DFT results

Formula	Space group	Theory	Computed electronic band gap [eV]	expt.
Mg$_2$Si (dimagnesium silicide)	P4/nmm	BLYP	0.00	Mg2Si (Fm-3m): band gap = 0.77 eV (extrapolated to 0 K)